Computed values

Co3Pd5Ni2 in P3m1 was studied in SevenNet-l3i5 (machine-learned potential), where its bulk modulus equals 189 GPa.
Within PBE, Lu2PN in P4/mmm is found to have a bulk modulus of 111 GPa.
Within PBE+D3(BJ), YOBiS2 in P4/nmm is found to have a bulk modulus of 72 GPa.
Within PET-OMat-S (machine-learned potential), ordered In0.75Ga0.25P in Amm2 (on the lattice of In3GaAs4) is found to have a bulk modulus of 32 GPa.
LaNdO3 in P3m1 was studied in SevenNet-l3i5 (machine-learned potential), where its bulk modulus equals 117 GPa.
Within LDA, ordered AlP0.5As0.5 in R3m is found to have a bulk modulus of 82 GPa.
VMoSi4 in C2/m was studied in SevenNet-0 (machine-learned potential), where its bulk modulus equals 201 GPa.
Within MACE-MPA-0 (machine-learned potential), Ta2Nb3C5 in C2/m is found to have a bulk modulus of 354 GPa.
ordered Ga0.5Al0.5N in R3m was studied in PBEsol, where its bulk modulus equals 153 GPa.
Within MACE-MPA-0 (machine-learned potential), TaZrN2 in P3m1 (remark: doubtful: it relaxed to a cell whose proportions differ from the given one's by over 8%) is found to have a bulk modulus of 174 GPa.
rock-salt zirconium(III) nitride (at 10 GPa) was studied in CHGNet 0.3.0 (machine-learned potential), where its bulk modulus equals 260 GPa. Experiment gives ZrN (Fm-3m) at ambient pressure a bulk modulus of 216 GPa (single crystal, from measured single-crystal elastic constants).
dicopper sulfide in Fm-3m was studied in PBE+D4, where its bulk modulus equals 112 GPa.
CoCuGaSb in Pmc2_1 was studied in SevenNet-l3i5 (machine-learned potential), where its bulk modulus equals 95 GPa.
inverse perovskite Ba3PbO was studied in SevenNet-l3i5 (machine-learned potential), where its bulk modulus equals 38 GPa.
Within CHGNet 0.3.0 (machine-learned potential), cubic MoC in Fm-3m is found to have a bulk modulus of 316 GPa.
Within MACE-MPA-0 (machine-learned potential), Fe2Ni in Fm-3m is found to have a bulk modulus of 119 GPa. In experiments on Fe2Ni (alloy, Fm-3m), the bulk modulus is 101.6 GPa (298 K, adiabatic).
Within PBE+D3(BJ), platinum diarsenide in P-3m1 (started as C2/m) is found to have a bulk modulus of 106 GPa. In experiments on PtAs2 (cubic pyrite, Pa-3), the bulk modulus is 224 GPa (powder, synchrotron X-ray diffraction in diamond anvil cell).
Within PET-OMat-S (machine-learned potential), Mo2CoNiSi2 in R-3m is found to have a bulk modulus of 179 GPa.
TlNiSb2 in P-4m2 (on the lattice of TlAlSb2) was studied in PBEsol, where its bulk modulus equals 15 GPa.
Within PET-OMat-S (machine-learned potential), PbSiGe2 in Cm is found to have a bulk modulus of 49 GPa.
IrNiAs in P4/nmm was studied in PET-OMat-S (machine-learned potential), where its bulk modulus equals 206 GPa.
Al4N2AsSb in P-42m was studied in PET-OMAD-S (machine-learned potential), where its bulk modulus equals 101 GPa.
TiMoCN in R3m was studied in SevenNet-0 (machine-learned potential), where its bulk modulus equals 260 GPa.
Within PBEsol, YSc2Al3N6 in Cm is found to have a bulk modulus of 156 GPa.